[LDA (VWN)] yttrium monochloride (R-3m), freestanding sheet, 2 monolayers: D(E) averaged from about 0.2 eV below to about 0.2 eV above EF = 1.745 states/eV per atom
[GGA-PBE] orthorhombic platinum monosilicide, (1 0 0)-oriented surface, 5.7 Å thick film: D(E) averaged from about 0.2 eV below to about 0.2 eV above EF = 0.647 states/eV per atom
[GGA-PBE] fct CoPt: magnetic moment = 1.10 μ_B/atom [observed: net moment 1.2 μB/atom]
[r²SCAN] In2Ga3AlN6 (P3m1), neutral In vacancy (site 1 of 2), 36-atom cell: average outward displacement of the defect's nearest neighbors = 0.044 angstrom, maximum atomic displacement in the host lattice = 0.178 angstrom
[LDA] Ca3GaAl2Sb (Imm2), (100) surface, 10.8 Å film (remark: doubtful: it includes the strain energy of another functional's geometry): surface formation energy = 0.89 J/m^2
[GGA-PBEsol] β-moly disilicide: unit-cell edge length a = 4.573 angstrom, c = 6.563 angstrom, volumetric mass density = 6.377 g/cm3, average nearest-neighbor distance ⟨dNN⟩ = 2.550 angstrom, shortest nearest-neighbor distance = 2.545 angstrom [observed: a = 4.596, c = 6.55 Å (CrSi2 type, hexagonal, 300 K), density 6.32 g/cm³ (β, CrSi2 type)]
[r²SCAN] RuCo3Ni2 (Pmmm), (1 1 0)-oriented surface, 4.1 Å thick film: magnetic moment = 1.40 μ_B/atom
[PBEsol+SOC] TiW4Ru5 (P4/mmm), Ta-for-W substitution (Ta(W)) (site 1 of 2), doped with 25% tantalum: D(E) averaged from about 0.4 eV below to about 0.4 eV above EF = 0.915 states/eV per atom
[LDA] dibismuth tritelluride (R-3m), freestanding sheet, 3 monolayers: mh* (harmonic average over directions) = 0.519 mₑ
[GGA-PBE] WSiC2 (P63mc), neutral antisite Si on the C sublattice (Si(C)) (next to 3 Si and 1 W), 32-atom simulation cell: average outward displacement of the defect's nearest neighbors = 0.301 angstrom, maximum atomic displacement in the host lattice = 0.580 angstrom
[r²SCAN+D3(BJ)] ordered Sn0.2Si0.8C (Cm), neutral C-site vacancy (V(C)) (site 3 of 5), 30-atom simulation cell: total magnetization of the cell = 2 μ_B, maximum local spin moment = 0.172 μ_B
[GGA-PBEsol] TiMoCS (P-6m2), (11-20)-oriented surface, 8.0 Å thick film: D(E) averaged from about 0.2 eV below to about 0.2 eV above EF = 0.621 states/eV per atom
[LDA] ordered In0.5Al0.5Sb (P3m1), neutral Al-site vacancy (V(Al)), 36-atom simulation cell: calculated HOMO-LUMO gap = 0.000 eV
[GGA-PBE] lithium osmate (R-3c): calculated VBM–CBM gap = 0.00 eV
[GGA-PBE] ordered W0.5Mo0.5Te1.25Se0.75 (Cm), Sb-for-Te substitution (Sb(Te)) (site 5 of 5), doped with 20% antimony: calculated HOMO-LUMO gap = 0.000 eV
[PBE+D3] InGaAl2O6 (R3): mean atomic volume = 9.9 Å3/atom
[GGA-PBE] Al2B2N3P (Cm): D(E) averaged from about 0.2 eV below to about 0.2 eV above EF = 0.226 states/eV per atom
[GGA-PBEsol] RuPdSi4 (R-3m), Ge-for-Si substitution (Ge(Si)) (10-fold site), 1 of 16 replaced: D(E) averaged from about 0.4 eV below to about 0.4 eV above EF = 0.367 states/eV per atom
[PW91] InAl2Sb3 (P3m1), (11-20)-oriented surface, 4.4 Å thick film: calculated lowest direct band-gap energy E_dir = 1.516 eV
[r²SCAN] ordered Ga0.5Al0.5Bi (P1), Sb-for-Bi substitution (Sb(Bi)) (site 6 of 6), 1 of 12 replaced: substitutional energy = -0.48 eV
[GGA-PBEsol] ordered Zr0.5Ti0.5O2 (P2/c), (0 0 1)-oriented surface, 10.2 Å thick film: average nearest-neighbor distance ⟨dNN⟩ = 1.928 angstrom, extent of the slab's atomic coordinates along the surface normal = 8.620 angstrom, shortest nearest-neighbor distance = 1.793 angstrom
[PET-MAD-S 1.6+D3(BJ) (machine-learned potential)] AgCuClBr (P3m1): lowest optical-branch frequency at the BZ center (negative for an imaginary mode) = 15.63 cm⁻¹
[r²SCAN+D3(BJ)] ordered In0.5Ga0.5Se0.5Te0.5 (R3m), Bi-for-Te substitution (Bi(Te)), 1 of 7 replaced: substitutional energy = 1.46 eV
[r²SCAN] Ti3VSi2C2 (P3m1), neutral Ti-site vacancy (v(Ti)) (site 2 of 3), 32-atom simulation cell: D(E) averaged from about 0.4 eV below to about 0.4 eV above EF = 0.449 states/eV per atom
[GFN1-xTB (tight binding)] Ge2SiC (P3m1): D(E) averaged from about 0.4 eV below to about 0.4 eV above EF = 0.120 states/eV per atom
[GGA-PBE] IrCo (R-3m), (11-20)-oriented surface, 6.5 Å thick film (remark: doubtful: it includes the strain energy of another functional's geometry): surface formation energy = 2.91 J/m^2
[GGA-PBE] IrNi2Cu (Pmmm), (1 1 0)-oriented surface, 8.5 Å thick film: surface formation energy = 1.87 J/m^2
[MEAM (force field)] Pd2Ni5 (C2/m), (1 0 0)-oriented surface, 8.3 Å thick film: surface formation energy = 1.74 J/m^2
[SevenNet-l3i5 (machine-learned potential)] Fe4Co (R-3m), (0001)-oriented surface, 8.2 Å thick film: surface formation energy = 2.37 J/m^2
[LDA] NiZnS4 (P21/c): calculated VBM–CBM gap = 0.00 eV
[GGA-PBEsol] Na2CoGaO4 (C2/m), (010) surface, 4.4 Å film: work function φ = 3.35 eV
[GGA-PBE] NbVN2 (P3m1), (11-20)-oriented surface, 4.7 Å thick film: work function φ = 3.59 eV